Benchmark for ThSiO4 (I41/amd)

Formation energy. Experiment gives -2144 kJ/mol, or -3.703 eV/atom (formation enthalpy, powder, 298 K, oxide melt solution calorimetry), -2117.5 kJ/mol, or -3.6577 eV/atom (formation enthalpy, thorite, 298.15 K) and -2118 kJ/mol, or -3.658 eV per atom (formation enthalpy, by oxide melt solution calorimetry). Calculations give -3.669 eV/atom with r2SCAN+rVV10, -3.523 eV/atom with PBE0, -3.459 eV/atom with DFT (PBEsol), -3.499 eV/atom with HSE06 hybrid DFT, -3.541 eV/atom with MACE-MPA-0 (machine-learned potential), -3.704 eV/atom with r2SCAN+U+rVV10, -3.733 eV/atom with LAK, -3.627 eV/atom with r2SCAN meta-GGA, -3.453 eV/atom with MS1, -3.386 eV/atom with revTPSS, -3.718 eV/atom with r2SCAN0, -3.704 eV/atom with DFT-LDA, -3.659 eV/atom with r2SCAN+D3(BJ) and -3.342 eV/atom with DFT (PBE).

Thermal expansion at 300 K. Experiment gives 2.5 10⁻⁶/K (zircon structure, 298 to 773 K). Calculations give 2.415 10⁻⁶/K with DFT (PBEsol), 2.2 10⁻⁶/K with PET-MAD, quasi-harmonic to first order (on a structure that the potential relaxed and DFT didn't), by a learned potential and 2.544 10⁻⁶/K with r2SCAN meta-GGA.

Lattice constant a. Measurements give 7.143 Å (thorite (zircon type), 298 K, X-ray diffraction) and 7.133 Å (diffraction). Calculations give 7.151 Å with r2SCAN meta-GGA.